DFT results

Within SevenNet-l3i5+D3(BJ) (machine-learned potential), β-triniobium octabromide (+2% biaxial strain in the (0001) plane) is found to have an energy relative to the unstrained cell of 6.903 meV/atom and a mean in-plane stress, positive in tension of 2.075 GPa. skutterudite iron triantimonide (on the lattice of RhSb3) was studied in DFT (PBE), where its density of states within about 0.4 eV of the Fermi level equals 0.699 states/eV per atom, its spin polarisation near the Fermi level equals -75.64 % and its largest spin moment on one atom equals 1.195 μB. Within DFT (PBEsol), PtNi4 (space group C2/m) (no spin) is found to have an energy relative to the ferromagnetic start of 44.11 meV per Ni atom. clinopyroxene calcium magnesium metasilicate (+1.5% uniaxial strain along [010], other dimensions held) was studied in DFT (PBE), where its mean distance to the nearest neighbour equals 1.748 Å, its shortest distance from Ca to its first shell of neighbours equals 2.348 Å and its longest distance from Ca to its first shell of neighbours equals 2.862 Å. Within EAM (force field), Fe$_{2}$Ni$_{3}$ intermetallic (space group P-3m1) (-1.5% biaxial strain in the (0001) plane) is found to have a volume of 10.7 Å³/atom. Within DFT (PBE), GeSiC2 (space group P3m1) is found to have a mean electron effective mass of 0.36 m_e. the lead tin titanium sulfide Pb$_{2}$SnTiS$_{6}$ (space group Pmm2) was studied in rVV10, where its volume equals 26.2 Å³/atom. Within DFT (PBEsol), the hafnium titanium tungsten oxide Hf$_{2}$TiWO$_{8}$ (space group Pmmm) is found to have a density of states within about 0.4 eV of the Fermi level of 0.363 states/eV per atom, a spin polarisation near the Fermi level of 21.57 % and a largest spin moment on one atom of 0.564 μB. Within PET-OMat-S (machine-learned potential), V$_{4}$CN$_{3}$ (space group Pm-3m) (remark: without LO-TO splitting) is found to have a highest zone-center phonon frequency of 609 cm-1. Within optB88-vdW, InAlPAs (space group Pmm2) is found to have a theoretical smallest direct gap of 0.883 eV. Within DFT (PBEsol), the cadmium mercury selenide CdHgSe$_{2}$ (space group P-4m2) (-4.5% biaxial strain in the (001) plane) is found to have a theoretical band gap of 0.00 eV. W$_{2}$Ti$_{2}$Si$_{3}$Ge (space group Pmm2) (+2% biaxial strain in the (010) plane) was studied in revPBE, where its density of states within about 0.2 eV of the Fermi level equals 0.466 states/eV per atom, its energy relative to the unstrained cell equals 8.071 meV/atom and its mean in-plane stress, positive in tension equals 3.934 GPa. A two-dimensional crystal of PtPI (+1% biaxial strain in its plane) was studied in DFT (r2SCAN) (remark: doubtful), where its ionization energy equals 4.62 eV. Within GFN1-xTB (tight binding), AlB5P6 (space group Cm) (remark: without LO-TO splitting) is found to have a highest zone-center phonon frequency of 766 cm-1. Mn$_{4}$HgPb intermetallic (space group P-6m2) (-2.4% biaxial strain in the (10-10) plane) was studied in DFT (PBEsol) (remark: doubtful), where its energy relative to the unstrained cell equals 8.848 meV/atom. A two-dimensional crystal of SnYSbTe$_{4}$ (on the lattice of SnBiSbTe4) was studied in HSE03 (remark: doubtful), where its electron affinity equals 5.46 eV. Within HSEsol, a sheet of SbVSe4 (+0.8% uniaxial strain in its plane, at right angles to a shortest lattice vector) is found to have a theoretical band gap of 0.00 eV. B2 AuZn (space group Pm-3m) was studied in DFT (PBE), where its volume equals 16.1 Å³/atom. When it is measured, the volume is 16.23 Å³/atom (diffraction). MgLa$_{4}$P$_{4}$O (space group P-43m) (on the lattice of MgY4P4O) was studied in DFT (PBEsol), where its mean distance to the nearest neighbour equals 2.333 Å and its mean distance from the La site to its first shell of neighbours equals 2.291 Å. Os2Si3 (space group Pbcn) (+1.5% biaxial strain in the (001) plane) was studied in DFT (PBEsol), where its lattice constant a equals 11.32 Å, its lattice constant b equals 9.105 Å, its lattice constant c equals 5.525 Å, its density equals 10.85 g/cm³, its mean distance to the nearest neighbour equals 2.381 Å and its shortest distance from Os to its first shell of neighbours equals 2.362 Å. When Os2Si3 (Pbcn) is measured, a = 11.094, b = 8.927, c = 5.551 Å (diffraction, on the paper's own axes). When unstrained Os2Si3 (orthorhombic, Pbcn) is measured, the density is 11.15 g/cm³ (X-ray density). Within PW91, a two-dimensional crystal of TiSSe (remark: doubtful) is found to have a density of states within about 0.2 eV of the Fermi level of 0.173 states/eV per atom. Within DFT (PBEsol), MnRhB$_{2}$P$_{2}$ (space group Pm) is found to have a density of states within about 0.2 eV of the Fermi level of 0.371 states/eV per atom, a spin polarisation near the Fermi level of 16.02 % and a largest spin moment on one atom of 1.476 μB. the cadmium mercury zinc sulfide CdHgZn$_{3}$S$_{5}$ (space group R3m) (-0.8% biaxial strain in the (0001) plane) was studied in WC, where its mean electron effective mass equals 0.12 m_e. tetragonal BaTiO3 (space group P4mm) was studied in DFT (LDA), where its volume equals 12.3 Å³/atom. In the lab, it shows a volume of 12.85 Å³/atom (diffraction).